| crystal | symmetry | case | functional | result | experiment |
|---|---|---|---|---|---|
| half-Heusler TiPtGe | - | under biaxial strain of +2.4% in the (110) plane | WC | theoretical minimum direct band gap 1.443 eV | - |
| wurtzite aluminium phosphide | P63mc, no. 186 | under biaxial strain of -1.5% in the (0001) plane | HSE06 | theoretical minimum direct band gap 3.516 eV | unstrained AlP (zincblende, F-43m): smallest direct gap = 3.58 eV (300 K) |
| HgPbS2 | P-4m2, no. 115 | - | AK13 | theoretical minimum direct band gap 1.774 eV | - |
| SrTaNO2 | Pmc21 | +2% uniaxial strain along [010], other dimensions held | HSE06 | theoretical minimum direct band gap 2.424 eV; median optical transition energy 8.115 eV; ΔE vs. the undeformed cell 4.337 meV atom⁻¹; stress along the uniaxial loading direction (positive for tension) 5.347 GPa | unstrained SrTaNO2 (tetragonal perovskite, I4/mcm): band gap = 2.1 eV (powder, diffuse reflectance) |
| YSc4N5 | R-3m, no. 166 | - | r2SCAN+rVV10 | theoretical minimum direct band gap 1.166 eV | - |
| Ga2AlPSe3 | Cm, no. 8 | cell parameters taken from Ga2AlAsSe3 | WC | theoretical minimum direct band gap 0.295 eV | - |
| SnO2 (stannic oxide) | Pnma, no. 62 | - | HSE06 | theoretical minimum direct band gap 2.825 eV | SnO2 (P42/mnm): band gap = 3.5 eV (n-type electrode) |
| CaGa2GeO6 | R-3 | - | HSE06 | theoretical minimum direct band gap 5.669 eV; hole effective mass (harmonic mean over directions) 1.414 m_e | - |
| Sr2Ca2AsBiO | I4mm, no. 107 | under biaxial strain of +1.5% in the (110) plane | PBEsol | theoretical minimum direct band gap 0.877 eV | - |
| brannerite-type zinc metavanadate | C2/m, no. 12 | under biaxial strain of -1.5% in the (010) plane | HSE06 | theoretical minimum direct band gap 3.623 eV | unstrained ZnV2O6 (C2/m): smallest direct gap = 2.6 eV (powder, diffuse reflectance) |
| C6Cl2N2S4 | P21/c, no. 14 | under biaxial strain of +2.4% in the (001) plane | HSE06+D3 | theoretical minimum direct band gap 1.603 eV; hole effective mass (harmonic mean over directions) 4.306 m_e | - |
| Zn3STe2 | P3m1, no. 156 | uniaxially strained by +0.5% along [1-100] | r2SCAN | theoretical minimum direct band gap 0.740 eV | - |
| vacancy-ordered double perovskite Rb2SeBr6 | Fm-3m, no. 225 | uniaxially strained by +2.4% along [111], zero transverse strain | r2SCAN | theoretical minimum direct band gap 2.275 eV | - |
| Cd3Hg5O8 | P1, no. 1 | - | GAM | theoretical minimum direct band gap 0.713 eV | - |
| ZnCd3SeTe3 | R3m, no. 160 | - | HSE06 | theoretical minimum direct band gap 0.988 eV | - |
| CBr3F (tribromofluoromethane) | Pnma, no. 62 | at a pressure of 6 GPa | HSE06+D3(BJ) | theoretical minimum direct band gap 4.637 eV | - |
| ScInAl2N4 | C2/m | - | HSE06 | theoretical minimum direct band gap 3.288 eV | - |
| Rb2CaMn2Te4 | C2/m, no. 12 | cell parameters taken from Cs2CaMn2Te4 | HSE06 | theoretical minimum direct band gap 2.721 eV; maximum spin magnetic moment on a single atom 4.444 Bohr magnetons | - |
| AlGa3S4Cl4 | Cm | - | HSE06+D3 | theoretical minimum direct band gap 4.623 eV | - |
| Na2BaSiSe4 | I-42m, no. 121 | - | HSEsol | theoretical minimum direct band gap 3.117 eV | - |
| Rb2K2AgAuP2 | Pm, no. 6 | under biaxial strain of +1.5% in the (010) plane | M06 | theoretical minimum direct band gap 2.484 eV | - |
| TiSnPtS6 | P3m1, no. 156 | - | HSE06 | theoretical minimum direct band gap 1.207 eV | - |
| C3H7NO2Se | P212121, no. 19 | cell parameters taken from C3H7NO2S | HSE06+D3(BJ) | theoretical minimum direct band gap 5.567 eV | - |
| LuZnPO | R-3m, no. 166 | uniaxially strained by +2.4% along [0001] | mTASK | theoretical minimum direct band gap 2.232 eV | - |